Simulation summary

WNbIr2Co4 [Amm2]; PBEsol; average volume per atom 12.5 A^3/atom
hcp tantalum metal [P63/mmc, No. 194]; PBEsol; average volume per atom 18.1 A^3/atom [lab value: Ta (P-421m): volume = 18.41 Å³/atom (diffraction)]
MgZnO2 [P3m1], P3m1 order with 50% unlike pairs; PBE; average volume per atom 12.3 A^3/atom
InGa3Al2P6 [P-4m2, No. 115], (110) plane strained biaxially by -3%; PBEsol; average volume per atom 20.4 A^3/atom